Simulation summary

compound	symmetry	system	theory	remark	result	lab value
NpPd3	P63/mmc	-	PBEsol	-	lattice constant a 5.749 Å; lattice constant c 9.446 Å; density 13.67 g/cm³; mean distance to the nearest neighbour 2.836 Å	a = 5.765, c = 9.545 Å (polycrystal, 295 K, powder X-ray diffraction)
Hg2Zn5S7	I-4m2	-2% biaxial strain in the (001) plane	HSE06	-	lattice constant a 3.838 Å; lattice constant c 40.29 Å; density 5.330 g/cm³; mean distance to the nearest neighbour 2.386 Å; shortest distance from S to its first shell of neighbours 2.342 Å; longest distance from S to its first shell of neighbours 2.535 Å	-
NaCuSe	Cmme	-1% equibiaxial strain in (001)	PBEsol	-	lattice constant a 6.779 Å; lattice constant b 8.454 Å; lattice constant c 5.089 Å; density 3.770 g/cm³; mean distance to the nearest neighbour 2.469 Å; shortest distance from Cu to its first shell of neighbours 2.248 Å	-
SiH$_{4}$	C2/c	-	HSE06+D3	doubtful: two programs disagree under rev-vdW-DF2	lattice constant a 8.505 Å; lattice constant b 4.420 Å; lattice constant c 8.215 Å; density 0.787 g/cm³	-
Pt$_{5}$Zn	P4/mmm	-	r2SCAN	-	lattice constant a 2.776 Å; lattice constant c 11.62 Å; density 19.30 g/cm³; mean distance to the nearest neighbour 2.719 Å	-
Ti$_{2}$RhNiAg$_{2}$Al$_{2}$	P$\bar{4}$m2	-	r2SCAN	-	lattice constant a 4.376 Å; lattice constant c 6.196 Å; density 7.377 g/cm³; mean distance to the nearest neighbour 2.673 Å	-
C$_{3}$H$_{3}$BrO$_{2}$	Cmc2$_{1}$	-	HSE06+D3	doubtful: two programs disagree under rVV10	lattice constant a 6.429 Å	a = 6.309, b = 10.727, c = 6.391 Å (100 K, diffraction, on the paper's own axes)
Ag$_{2}$CoSnS$_{4}$	I$\bar{4}$	+0.5% equibiaxial strain in (001)	r2SCAN	-	lattice constant a 5.795 Å; lattice constant c 10.76 Å; density 4.794 g/cm³; mean distance to the nearest neighbour 2.368 Å; shortest distance from Co to its first shell of neighbours 2.279 Å; longest distance from Co to its first shell of neighbours 2.279 Å	-